DFT results

Within r2SCAN, Tl_Ge in Cd2GeAs4 (Pnma) (1/4 substitution) (remark: doubtful) is found to have a calculated gap between filled and empty levels of 0.000 eV. Ir_Pt (site 1 of 3) in PtS (P4_2/m) (1/16 substitution) was studied in r2SCAN, where its lattice constant a equals 6.446 Å, its lattice constant c equals 6.628 Å, its mean distance from the doped site to its 4 nearest neighbours equals 2.321 Å and its change in volume per atom equals 0.057 %. Within r2SCAN+rVV10, Pt_Te^{×} (site 2 of 2) in Pt3S2Se2Te2 (P3m1) (cell size N_atoms = 36) is found to have a mean outward shift of the defect site's first shell of neighbours of -0.135 Å and a largest shift of a host atom of 0.253 Å. Within r2SCAN, V_Si^{×} in Mg2LaSi2 (P4/mmm) (cell size N_atoms = 40) is found to have a density of states within about 0.4 eV of the Fermi level of 0.312 states/eV per atom. Within PBEsol, In2AlAs2Sb (Cm) is found to have a bulk modulus of 55 GPa. Within LDA, Ni substituting for Fe (next to 6 Al and 2 Ga) in Fe4GaAl3 (Pmmm) (1 in 16) is found to have a density of states within about 0.4 eV of the Fermi level of 1.075 states/eV per atom, a spin polarisation near the Fermi level of -48.85 %, a net spin moment of the cell of 8.992 μB and a largest spin moment on one atom of 0.903 μB. Within PET-OMat-S (machine-learned potential), Ge_As (site 1 of 2) in Al3PAs2 (P6_3mc) (1/16 substitution) is found to have a substitution energy of 1.66 eV. Within r2SCAN+SOC, a (100) slab of WMo10 (C2/m) (9.5 Å thick layer) is found to have a work function of 4.31 eV. Within PET-MAD-S 1.6 (machine-learned potential), Sn_Ga in Zr2GaSb3 (P-4m2) (1/4 substitution) is found to have a substitution energy of 0.39 eV. Within HSE06, Ge substituting for Bi in LaGaSbBi (P21) (1 in 8) is found to have a calculated gap between filled and empty levels of 0.000 eV. NbAu2 (Cmcm) was studied in rev-vdW-DF2, where its density of states within about 0.2 eV of the Fermi level equals 0.571 states/eV per atom. V_Hf^{×} (site 2 of 3) in Hf2TiN2O3 (Amm2) (vs. pure elements, 48 atoms/cell) was studied in SevenNet-0 (machine-learned potential), where its formation energy equals 11.27 eV. Within PBEsol, He_i^{×} in CsPd2F5 (C2/m) (vs. pure elements, 32 atoms/cell) (remark: doubtful: it relaxed to a cell whose proportions differ from the given one's by over 8%) is found to have a formation energy of 0.11 eV. Within r2SCAN, Y3In3Se2S4 (P1) (remark: doubtful: this method may have relaxed the cell to another structure than the given one) is found to have a static dielectric constant of 21.1. Se_Te in PdTeI (P4_2/mmc) (1/8 substitution) was studied in PET-OMat-S (machine-learned potential), where its substitution energy equals 0.21 eV. Within HSE06, Sc substituting for Ru in B2 TiRu (Pm-3m) (6.25% Sc) is found to have a density of states within about 0.4 eV of the Fermi level of 0.302 states/eV per atom. Experimentally, TlCuSe (P4/nmm) has a = 4.087, c = 8.195 Å (X-ray diffraction). TlCuSe (P4/nmm) was studied in r2SCAN+rVV10, where its lattice constant a equals 4.023 Å and its lattice constant c equals 8.302 Å. Within PBEsol, a thin (11-20)-oriented layer of CuIrS2 (thickness: approx. 14 Å, indexing: ordered cell) is found to have an electron affinity of 5.02 eV. Within PBEsol, Hf2Pt2InSb (Fdd2) is found to have a calculated widest gap near the Fermi level of 0.885 eV and a calculated gap between filled and empty levels of 0.885 eV. Within MS2, Li2CaMgBr6 (R3) (remark: doubtful: it includes the strain energy of another functional's geometry) is found to have a formation energy of -1.83 eV per atom. Within HSE06, the (11-20) surface of SrMgPd4Sn2 (R-3m) (9.0 Å film) is found to have a work function of 3.96 eV. Br_O (site 1 of 2) in NiB2O4 (C2/c) (dopant: Br, 12.5%) was studied in LAK (remark: not the ground state), where its net spin moment of the cell equals 3 μB and its largest spin moment on one atom equals 1.416 μB. Within r2SCAN+rVV10, Ti3W4 (Fmm2) is found to have a formation energy of 0.02 eV per atom. Within HSE06, Ge substituting for In (next to 6 Cu and 6 In) in CuIn (C2/m) (1 in 15) is found to have a density of states within about 0.4 eV of the Fermi level of 0.219 states/eV per atom. Within HISS, a (110) slab of HfTi3C2N2 (P4mm) (4.4 Å thick layer) is found to have a density of states within about 0.2 eV of the Fermi level of 0.238 states/eV per atom. Within HSE06, Ti3MoC4 (R-3m) (remark: doubtful: it includes the strain energy of another functional's geometry) is found to have a formation energy of -0.79 eV per atom. Within r2SCAN+SOC, Te_Se in rock salt ScSe (1/16 substitution) is found to have a density of states within about 0.4 eV of the Fermi level of 0.628 states/eV per atom. Within PBEsol, the (010) surface of Zr6IrCu5 (Cmmm) (20.4 Å film) is found to have a work function of 3.77 eV. W substituting for Zr (site 2 of 2) in ScZr3Rh12 (P4/mmm) (1 in 6) was studied in r2SCAN, where its lattice constant a equals 3.907 Å, its lattice constant c equals 15.65 Å, its mean distance from the doped site to its 12 nearest neighbours equals 2.715 Å and its change in volume per atom equals -0.976 %. Within vdW-DF-cx, a (100) slab of HfCuGe2 (P4/nmm) (3.8 Å thick layer) is found to have a density of states within about 0.2 eV of the Fermi level of 0.449 states/eV per atom. V_Mn^{×} in MnAu5In (P4/mmm) (cell size N_atoms = 28) was studied in PBEsol, where its density of states within about 0.4 eV of the Fermi level equals 0.413 states/eV per atom, its spin polarisation near the Fermi level equals -18.88 %, its net spin moment of the cell equals 13.47 μB and its largest spin moment on one atom equals 4.188 μB. A (110) film of Au5CuBi4 (about 12 Å thick) was studied in N12, where its work function equals 3.95 eV.